First-principles data

CuSrLiO3 [Amm2] | r²SCAN+rVV10 | average volume per atom 12.6 Å³/atom
AlCu2BSe4 [I-42m] | HSE06 | average volume per atom 19.4 Å³/atom
CaCuP [P63/mmc] | r²SCAN+rVV10 | average volume per atom 18.1 Å³/atom
LiBO2 [Pna21] | PBEsol | average volume per atom 7.2 Å³/atom; vs experimental value: LiBO2 (P21/c): volume 9.26 Å³/atom (diffraction)